Computed values

Compound; Symmetry; Functional; Result; measured
Tl₃TaSe₄; I4̄3m; r2SCAN+rVV10; V/N 30.5 Å^3/atom; -
Cu3Mn2Cl10; C2/m; r2SCAN meta-GGA; net spin moment 0.47 Bohr magnetons per atom; -
ZnMoO₄; I4₁/a; r2SCAN meta-GGA; V/N 11.2 Å^3/atom; ZnMoO4 (P-1): volume = 14.27 Å³/atom (diffraction)
Tl2LaBr5; Pnma; rev-vdW-DF2; "mass density 6.05 g/cm³; energy above the convex hull of competing phases -29 meV/atom"; Tl2LaBr5 (Pnma): density = 5.98 g/cm³ (single crystal, Ce-doped)
FeF₂; P3̄m1; r2SCAN+rVV10; calculated band-gap energy 1.24 eV; -
LiY2Pt2Pb2; P-4m2; r2SCAN meta-GGA; ΔH_f -0.92 eV/atom; -
CuAlCl4; P-42c; DFT (PBE); net spin moment 0.00 Bohr magnetons per atom; -
BiBO₃; R3̄c; r2SCAN+rVV10; "mass density 6.89 g/cm³; cohesive energy (E_coh) 5.49 eV/atom"; -
Na₃VCl₆; P2₁/c; DFT (PBE); "largest atomic magnetic moment 1.71 μB; net magnetization 0.10 T; lowest energy among non-FM spin configurations, referenced to FM 2 meV per magnetic atom"; -
Rb₂AgPS₄; Fddd; r2SCAN+rVV10; V/N 28.2 Å^3/atom; -
FeIn3O6; P-6m2; r2SCAN+U; V/N 12.7 Å^3/atom; -
KTaF6; Cmcm; DFT (PBE); V/N 27.6 Å^3/atom; -